DFT results

r²SCAN run on LaAl2 (I41/amd) finished: V/N = 25.7 Å³ per atom
GGA-PBE run on Ag2BaS2 (P-3m1) finished: net magnetic moment μ = 0.00 μB per atom
G0W0 from r2SCAN run on KNbS2 (P63/mmc) finished: offset of the lowest direct bandgap above the fundamental bandgap in one-shot GW before excitonic corrections = 0.38 eV
r²SCAN run on ordered Ag2Se0.5S0.5 (Amm2) finished: net magnetic moment μ = 0.00 μB per atom
GGA-PBE run on Cu3FeS4 (P3m1) finished: net magnetic moment μ = 0.00 μB per atom
r2SCAN+U run on Fe2O(PO4) (P-1) finished: V/N = 11.2 Å³ per atom [measured: Fe2O(PO4) (I41/amd): volume = 11.13 Å³/atom (17 K, diffraction)]
r²SCAN run on KCuZrF7 (Cmcm) finished: ρ_calc = 4.06 g/cm³, decomposition energy (negative if stable) = 5 meV/atom, cohesive energy = 4.89 eV per atom
r²SCAN run on NaAlB2O5 (P21) finished: bulk modulus = 36 GPa
r²SCAN run on TaVNi2Sn2 (P63/mmc) finished: net magnetic moment μ = 0.35 μB per atom
GGA-PBE run on bismuth phosphate (I41/a) finished: net magnetic moment μ = 0.00 μB per atom
r²SCAN run on CaIr4Ga4 (P4/mmm) finished: V/N = 16.1 Å³ per atom
r²SCAN run on ScFe2Si2 (Pbcm) finished: E_f = -0.57 eV per atom